Volume, by material and method

vacancy-ordered double perovskite K2PtBr6 (Fm-3m). Experiment gives 30.80 Å³/atom (diffraction). Calculations give 27.69 Å³/atom with DFT-LDA, 33.56 Å³/atom with MACE-MPA-0 (machine-learned potential), 32.74 Å³/atom with PET-OMat-S (machine-learned potential), 29.47 Å³/atom with DFT (PBEsol), 36.19 Å³/atom with revPBE, 32.79 Å³/atom with DFT (PBE), 33.25 Å³/atom with TPSS and 31.07 Å³/atom with PET-MAD-S 1.6 (machine-learned potential).

SrPdSn3 (I4mm). Measurements give 25.77 Å³/atom (diffraction). Calculations give 26.08 Å³/atom with HSE12, 26.34 Å³/atom with DFT (r2SCAN), 25.72 Å³/atom with DFT (PBEsol), 27.04 Å³/atom with DFT (PBE), 26.23 Å³/atom with hybrid DFT (HSE06), 24.9 Å³/atom with DFT-LDA, 25.75 Å³/atom with AM05 and 27.08 Å³/atom with PET-OMat-S (machine-learned potential).

C6H6Cl3N3O2 (P21/c). In the lab it is 12.80 Å³/atom (298 K, diffraction). Calculations give 11.86 Å³/atom with r²SCAN+rVV10.

K2Cu(CO3)2 (Fdd2). Experiment gives 14.11 Å³/atom (diffraction). Calculations give 13.55 Å³/atom with r²SCAN+rVV10, 15.02 Å³/atom with CHGNet 0.3.0 (machine-learned potential), 14.01 Å³/atom with r²SCAN+U, 14.5 Å³/atom with hybrid DFT (HSE06), 14.07 Å³/atom with DFT (PBEsol), 13.99 Å³/atom with DFT (r2SCAN) and 13.65 Å³/atom with r²SCAN+D3(BJ).

C18H12Lu2O14 (P-1). In the lab it is 10.74 Å³/atom (295 K, diffraction). Calculations give 10.36 Å³/atom with r²SCAN+rVV10.

C22H8S6 (P-1). Experiment gives 12.17 Å³/atom (298 K, diffraction). Calculations give 11.95 Å³/atom with rVV10, 11.26 Å³/atom with PBEsol+D3(BJ), 11.92 Å³/atom with r²SCAN+D3(BJ) and 12.51 Å³/atom with HSE06+D3.

ThRe4Si2 (Pnnm). In the lab it is 16.65 Å³/atom (diffraction). Calculations give 16.76 Å³/atom with DFT (r2SCAN).

C16H16O14U (P-1). In the lab it is 9.72 Å³/atom (150 K, diffraction). Calculations give 9.27 Å³/atom with r²SCAN+rVV10.

Li2NiMn2O6 (Cmce). In the lab it is 9.74 Å³/atom (diffraction). Calculations give 9.85 Å³/atom with r²SCAN+U.

C12H22CoN4O6 (P-1). Experiment gives 8.88 Å³/atom (100 K, diffraction). Calculations give 8.32 Å³/atom with r²SCAN+rVV10.

C4H16N10O6Se (P-1). In the lab it is 9.23 Å³/atom (120 K, diffraction). Calculations give 8.84 Å³/atom with r²SCAN+rVV10.

C12H16N2NiO8 (P-1). In the lab it is 8.76 Å³/atom (123 K, diffraction). Calculations give 8.38 Å³/atom with r²SCAN+rVV10.